formula & symmetry & method & atomic volume [Å3/atom] & measured \\
\hline
NaRhSi & P4/nmm & r²SCAN+rVV10 & 18.6 & - \\
Eu2Mo3O12 & C2/c & DFT-r2SCAN & 13.9 & volume 13.86 Å³/atom (300 K, diffraction) \\
rhombohedral ThTi$_6$S$_{14}$ & #148 & HSE06+D3 & 21.3 & - \\
hexagonal Ca$_3$SbBO$_3$ & #194 & DFT-r2SCAN & 18.2 & - \\
monoclinic Cu$_2$Nb$_8$O$_{21}$ & #12 & DFT-HSE06 & 10.9 & volume 10.94 Å³/atom (223 K, diffraction) \\
monoclinic LiBiW$_2$O$_8$ & #13 & DFT-r2SCAN & 12.7 & - \\
Li3Al2O4 & P-3m1 & DFT-r2SCAN & 9.2 & - \\
orthorhombic CsGaC$_9$Te$_2$ & #69 & r²SCAN+rVV10 & 18.8 & - \\
rhombohedral Ti$_6$Hg$_7$N$_3$ & #166 & DFT-r2SCAN & 16.8 & - \\
cubic YSi & #225 & r²SCAN+rVV10 & 24.6 & - \\
NaCo2ThN2 & P-4m2 & DFT-r2SCAN & 15.4 & - \\
hexagonal ScHf$_3$Ti$_5$ & #189 & DFT-r2SCAN & 19.6 & - \\